Computed values

HISS run on LiSc2BiO6 (R3) finished: calculated band gap = 4.69 eV
LDA run on In3GaP2As2 (C2, #5) (remark: doubtful: the result may owe much to the strain of another method's geometry) finished: calculated band gap = 0.00 eV
HSE06 run on Ba2HgSbBi (Cmc21, #36), -0.75% biaxial strain in the (001) plane finished: calculated band gap = 0.26 eV
HSE06+D3 run on C12H4F4Cl2O2 (P-1) finished: calculated band gap = 2.47 eV
PBEsol+DMFT run on K2CuAuBr6 (I4/mmm, #139), on the lattice of K2CuAuCl6 finished: calculated band gap = 0.00 eV
r2SCAN run on strontium orthovanadate (C2/m, #12) finished: calculated band gap = 4.05 eV; vs experiment: Sr3V2O8 (R-3m): optical gap = 3.75 eV (powder, diffuse reflectance edge)
HSE06 run on alpha-quartz silica, +3.6% shear strain between [11-20] and [0001] finished: calculated band gap = 7.61 eV; vs experiment: unstrained SiO2 (quartz, P3121): band gap = 9.0 eV (approximate)
HSE06+D3(BJ) run on W2Mo2S5Te3 (P3m1), -0.8% uniaxial strain along [11-20] finished: calculated band gap = 0.42 eV
PBEsol run on BaMgSeSO8 (R3, #146), at 7.5 GPa finished: calculated band gap = 4.22 eV
r2SCAN run on CuNiO2 (C2/m), spins up-up-down finished: calculated band gap = 0.00 eV; vs experiment: CuNiO2 (phase not stated): band gap = 2.4 eV (sol-gel film on p-Si)
HSE06 run on natrochalcite-type RbH3Cu2S2O10, on the lattice of KH3Cu2S2O10 finished: calculated band gap = 3.91 eV
HSE12s run on carbon (R-3m, #166), -1% uniaxial strain along [0001] finished: calculated band gap = 0.00 eV; vs experiment: unstrained C (phase not stated): band gap = 5.5 eV (indirect)
HSE06 run on In2SnGeGa2Se6 (Amm2), +1.5% biaxial strain in the (001) plane finished: calculated band gap = 0.00 eV
PBEsol+DMFT run on VAu (P4/mmm, #123), -1.5% uniaxial strain along [001] finished: calculated band gap = 0.00 eV
HISS run on LiAgGa2Se4 (I-4, #82) finished: calculated band gap = 2.83 eV; vs experiment: Li0.5Ag0.5GaSe2 (alloy, I-42d): band gap = 2.2 eV
HSE06@PBE run on GeSi5 (P-3m1, #164), +2% uniaxial strain along [0001], other dimensions held finished: calculated band gap = 0.87 eV
HSE06 run on TiMoS2Te2 (P-6m2), on the lattice of ZrMoS2Te2 finished: calculated band gap = 0.00 eV
r²SCAN+SOC run on CaLaGeSn (Amm2, #38) finished: calculated band gap = 0.00 eV
SOGGA run on Y2CoNi4Si3 (P-4m2, #115), +1% uniaxial strain along [100] finished: calculated band gap = 0.00 eV
r²SCAN+D3(BJ) run on C6H16ClN (P31c), at 2 GPa finished: calculated band gap = 6.70 eV
LDA run on RhCo3Ag3Cu (P-4m2) finished: calculated band gap = 0.00 eV
HSE06 run on Zr5MnRh4 (P4/mmm) finished: calculated band gap = 0.00 eV
r2SCAN run on GeSc2S4 (C2/m, #12) finished: calculated band gap = 0.76 eV
r²SCAN+D4 run on ordered Zn4Al0.5Ga0.5 (C2/m, #12), -0.5% biaxial strain in the (001) plane finished: calculated band gap = 0.00 eV